Calculated properties

magnesite (MgCO3) in R-3c, at 15 GPa by PET-OMAD-S (machine-learned potential) -> elastic tensor component C44 80.49 GPa, isotropic Poisson ratio (VRH) 0.287, speed of sound (longitudinal, polycrystalline) 9.428 km/s, isotropic aggregate V_S 5.156 km/s, elastic-constant Debye temperature T_D 843.7 K; vs observed: MgCO3 (R-3c) at ambient pressure: C44 = 58.4 GPa (Brillouin scattering), Debye temperature = 746.8 K (single crystal, 298 K, from elastic constants, Hill average from single-crystal elastic constants, ultrasonic pulse); MgCO3 (calcite type, R-3c) at ambient pressure: Poisson's ratio = 0.251 (298 K, Hill average from measured single-crystal stiffnesses, ultrasonic pulse), transverse speed of sound = 4.751 km/s (298 K, Hill average of single-crystal stiffnesses, ultrasonic pulse); MgCO3 (magnesite, R-3c) at ambient pressure: longitudinal speed of sound = 8.2 km/s
Cd2Si2P3As in C2 by GW (G0W0@HSE06) -> calculated smallest valence-to-conduction band gap at the same k-point 1.990 eV
Pb2Sn2S3Se in R-3m, -1.5% uniaxial strain along [0001] by r²SCAN -> a-axis lattice constant 4.226 angstrom, lattice parameter c 40.59 angstrom, density ρ 6.563 g/cm3, mean NN distance 2.950 angstrom, shortest Se nearest-neighbour distance 2.998 angstrom, distance from Se to its farthest first-shell neighbor 2.998 angstrom
MnHfCl6 in R-3 by HSE -> formation energy from the elements -1.8 eV atom⁻¹